Computed values

Ga₄SnS₇ [Pmn2₁] by DFT-r2SCAN → pressure coefficient of the band gap dE_g/dP -37.2 meV/GPa, computed bandgap volume deformation potential α_V 0.99 eV, computed direct-gap volume deformation potential a_V 0.88 eV, K 26.5 GPa
AgUF6 [P42/mcm] by DFT-HSE06 → computed energy band gap 3.75 eV
CsMnUS4 [P21/m] by r2SCAN+rVV10 → density of states at the Fermi energy including spin-orbit interaction 0.43 per eV per atom
MnIn2GaO6 [P1] by r2SCAN+U shifted to the HSE06 gap → photon energy hν at the 1 per micron onset of direct absorption 2.89 eV, computed energy difference ΔE (absorption onset minus band gap) 0.00 eV, photon energy hν at the 10 per micron onset of direct absorption 4.17 eV, direct-transition absorption coefficient α(589 nm) 0.00 per μm, η_max of an ideal 0.5 μm thick solar cell (direct transitions only) 4.4 %
CaAgBiCl₆ [P3̄1c] by r2SCAN+rVV10 → mean Bader effective charge Q_B of Ag 0.67 e, mean Bader effective charge Q_B of Ca 1.59 e, mean Bader effective charge Q_B of Bi 1.74 e, mean Bader effective charge Q_B of Cl -0.67 e
CrFe₅ [C2/m] by DFT-r2SCAN → mean Bader effective charge Q_B of Cr 0.45 e, mean Bader effective charge Q_B of Fe -0.09 e
K₄La₃US₈ [R3̄m] by r2SCAN+rVV10 → average Bader volume per K atom 21.3 Å3, average Bader volume per La atom 21.5 Å3, average Bader volume per U atom 21.9 Å3, average Bader volume per S atom 35.1 Å3
Ca₂MgIr₃Si₄ [P4̄m2] by DFT-r2SCAN → worst-axis resistivity scaling figure of merit ρ_0 × λ 29.3 ×10⁻¹⁶ Ω m²
Ti2Ir5Si [Pbam] by DFT-r2SCAN → imaginary part of the interband dielectric function at 3 eV 34, imaginary part of the interband dielectric function at 5 eV 12
Hf₂Ni₂Ga [P4/mbm] by DFT-r2SCAN → average Bader volume per Hf atom 13.7 Å3, average Bader volume per Ni atom 16.1 Å3, average Bader volume per Ga atom 18.6 Å3
MnFe₅Pt₆ [Cmmm] by DFT-r2SCAN → computed E_g (with SOC) 0.00 eV
KVHSe₂O₇ [P2₁/m] by r2SCAN+U → magnetic moment 0.00 Bohr magnetons per atom
Na₂GaVF₈ [Cmmm] by r2SCAN+U → V/N 12.6 A^3/atom
Pr₄O₄Se₃ [Amm2] by r2SCAN shifted to the HSE06 gap → refractive index n_a at 589 nm 4.25, index of refraction for b-polarized light (589 nm) 2.40, index of refraction for c-polarized light (589 nm) 2.29
EuZr₄S₈ [R3̄m] by DFT-r2SCAN → V/N 24.3 A^3/atom
BaAg₃Al₂ [Cmcm] by DFT-r2SCAN → unscreened Drude plasma energy 3.40 eV, lowest of the three principal unscreened plasma energies 2.96 eV, energy of the lowest-lying plasmon 8.28 eV, plasmonic figure of merit −ε′/ε″ at 633 nm 0.37, total solar absorptance of an opaque surface 41 %, visible light transmission (VLT) through a 10 nm film 30 %
SrMg2Pd2Sn2 [R-3m] by DFT-r2SCAN → principal component of the electric field gradient at the strontium site 0.12 ×10²¹ V/m², Sr-site field-gradient asymmetry parameter 0.00, Sr quadrupolar coupling constant C_Q (absolute value) 0.905 MHz, highest Sr NQR frequency 0.151 MHz, principal component of the electric field gradient at the magnesium site 0.88 ×10²¹ V/m², Mg-site field-gradient asymmetry parameter 0.00
Y2CuS4 [P21/m] by DFT-r2SCAN → Y 4d contribution to N(E_F) in states per eV per Y atom 0.012, Cu 3d contribution to N(E_F) in states per eV per Cu atom 0.077, S 3p contribution to N(E_F) in states per eV per S atom 0.099
La₂Au₆In [P3̄m1] by DFT-r2SCAN → density of electronic states at ε_F 0.46 per eV per atom
HfAu4Zn [C2/m] by DFT-r2SCAN → V/N 17.5 A^3/atom
La₆ZnIn [I4/mmm] by DFT-r2SCAN → density of electronic states at ε_F 0.78 per eV per atom
C9H8AgN5O3S2 [P21] by r2SCAN+rVV10 → 44 component of the elastic stiffness tensor in Voigt notation 7.9 GPa, 55 component of the elastic stiffness tensor in Voigt notation 3.4 GPa, 66 component of the elastic stiffness tensor in Voigt notation 5.6 GPa, 15 component of the elastic stiffness tensor in Voigt notation -0.2 GPa, 25 component of the elastic stiffness tensor in Voigt notation 2.2 GPa, 35 component of the elastic stiffness tensor in Voigt notation 1.6 GPa
ScZnSb₂ [Cm] by DFT-r2SCAN → Sb 5p PDOS per atom integrated over occupied states 3.8, occupied Sb 5p band center relative to the Fermi level -2.87 eV
Sm₂Cu(SO₄)₂(TeO₃)₂ [P1̄] by DFT-r2SCAN → V/N 13.8 A^3/atom [expt.: volume 13.80 Å³/atom (298 K, diffraction)]
RaSrCaSeO₆ [F4̄3m] by DFT-r2SCAN → E_above_hull 35 meV per atom, cohesive energy 4.80 eV/atom, density 6.41 g/cm^3, formation energy with SOC -2.308 eV/atom
(NH₄)₂ZnF₄ [P2₁/c] by r2SCAN+rVV10 → F 2p PDOS per atom integrated over occupied states 5.8, centre of gravity of the occupied F 2p states with respect to the top of the valence band -2.48 eV
Cs₄Mg₃H₁₀ [Cmce] by DFT-r2SCAN → closest Mg–H contact distance 1.89 angstrom, closest Cs–H contact distance 3.02 angstrom
Mg₂In₆Bi [C2/m] by DFT-r2SCAN → heat of formation -0.03 eV/atom
Sr₂Pt₃AlSi₄ [P4̄m2] by DFT-r2SCAN → plasma frequency 4.91 eV, rms electron group velocity at E_F 7.13 ×10⁵ m/s, ρλ 14.9 ×10⁻¹⁶ Ω m², minimum plasma frequency 3.40 eV, maximum plasma frequency 5.52 eV, figure of merit ρλ along the optimal transport axis 12.1 ×10⁻¹⁶ Ω m²
NiRh₃ [P4/mmm] by DFT-r2SCAN → plasma frequency 6.25 eV, rms electron group velocity at E_F 4.03 ×10⁵ m/s, ρλ 5.44 ×10⁻¹⁶ Ω m², minimum plasma frequency 4.86 eV, maximum plasma frequency 6.84 eV, figure of merit ρλ along the optimal transport axis 4.49 ×10⁻¹⁶ Ω m²
Y₂Zr₃Ir₂ [C2/m] by DFT-r2SCAN → lightness (L*) 77, colour parameter a* 1, b* coordinate in CIELAB colour space 5, CIELAB chroma C* 5
ScNi [Cmcm] by DFT-r2SCAN → Sc 3d contribution to N(E_F) in states per eV per Sc atom 0.76, Ni 3d contribution to N(E_F) in states per eV per Ni atom 0.32